Simulation summary

Mg2AuGaSe4 [I-42m] (at 8 GPa) was studied in HSE06, where its calculated smallest direct gap equals 2.302 eV.
Within MS1, Al3GaAs3Sb [Pmm2] (remark: doubtful: the cell isn't fully relaxed) is found to have a volume of 24.8 Å³ per atom.
Within PBEsol+SOC, Gd2MnFe2 [Immm] is found to have a net magnetic moment of 2.58 μB per atom.
Pt3ZrMg2 [P4/mmm] was studied in optB86b-vdW (remark: doubtful: it includes the strain energy of another functional's geometry), where its formation energy equals -0.91 eV per atom.
ZrSi2-type HfSi2 (external pressure of 16 GPa) was studied in HSE12 (remark: without LO-TO splitting), where its highest zone-center phonon frequency equals 506 cm⁻¹.
SnCu2BeSeS3 [P1] (external pressure of 10 GPa) was studied in HSE06, where its lowest optical phonon at the zone centre (negative if imaginary) equals 62.93 cm⁻¹.
Sn2CaSe3 [P-3m1] was studied in MS0, where its formation energy equals -0.91 eV per atom.
Within DD-r²SCANH, Sc2CdSe4 [P-42m] (in the unit cell of CdGa2Se4) is found to have a calculated band gap of 2.87 eV.
Ir ((111) biaxial strain, ε = +1.6%) was studied in r²SCAN+D3(BJ), where its volume equals 14.4 Å³ per atom. As measured, unstrained Ir (Fm-3m) has a volume of 14.15 Å³/atom (diffraction).
Within r2SCAN, AlK3P2 [Ibam] ((001) biaxial strain, ε = +1.6%) is found to have an energy relative to the unstrained cell of 2.099 meV/atom and a mean in-plane stress, positive in tension of 0.708 GPa.
Within r²SCAN+SOC, Hf3MgC [Pm-3m] is found to have a density of states within about 0.2 eV of the Fermi level of 0.412 states/eV per atom.
Within r2SCAN, CuCs5SbAs [R3m] is found to have a formation energy of -0.47 eV per atom.
Within r2SCAN, Al2CuPt3 [P3m1] is found to have a lowest optical phonon at the zone centre (negative if imaginary) of 33.43 cm⁻¹.
TaKAs2 [I-42d] ((001) biaxial strain, ε = -0.8%) was studied in r2SCAN, where its volume equals 33.6 Å³ per atom.
Co3Ti [R-3m] was studied in r2SCAN (remark: doubtful), where its density of states within about 0.4 eV of the Fermi level equals 0.744 states/eV per atom, its spin polarisation near the Fermi level equals -89.81 % and its largest spin moment on one atom equals 1.288 μB.
Ag2CdGeCl6 [R3] (on the lattice of Ag2PbGeCl6) was studied in B3PW91, where its calculated smallest direct gap equals 4.157 eV.
Pt3Ni [Pm-3m] (in the unit cell of TaPt3) was studied in r2SCAN, where its lowest optical phonon at the zone centre (negative if imaginary) equals 92.29 cm⁻¹.
Within r2SCAN, AgCu3 [I4/mmm] is found to have a formation energy of 0.10 eV per atom.
NaMoGa2F6 [Fm-3m] was studied in SevenNet-0 (machine-learned potential), where its lowest optical phonon at the zone centre (negative if imaginary) equals -106.0 cm⁻¹.
Within LDA, Sr3AsP [Pmmn] is found to have a formation energy of -1.10 eV per atom.
Within r2SCAN, Mo3Ta3Sb2 [R32] is found to have a density of 12.90 g/cm³, a mean distance to the nearest neighbour of 2.657 Å, a lattice constant a of 7.304 Å, a lattice constant c of 8.979 Å and a mean distance from the Ta site to its 14 nearest neighbours of 3.005 Å.
PbGeSi3 [R3m] (in the unit cell of SnGeSi3) was studied in PBEsol (remark: without LO-TO splitting), where its highest zone-center phonon frequency equals 471 cm⁻¹.
SnGa2GeSe2 [R3m] was studied in r²SCAN+rVV10, where its shear modulus (Hill average) equals 19.86 GPa, its Young's modulus (Hill average) equals 50.16 GPa, its elastic constant C11 equals 88.95 GPa, its elastic constant C12 equals 31.47 GPa, its elastic constant C13 equals 15.10 GPa and its elastic constant C33 equals 42.99 GPa.
HgNa2Cl4 [Cmmm] was studied in PET-OMAD-S+D3(BJ) (machine-learned potential), where its volume equals 23.5 Å³ per atom.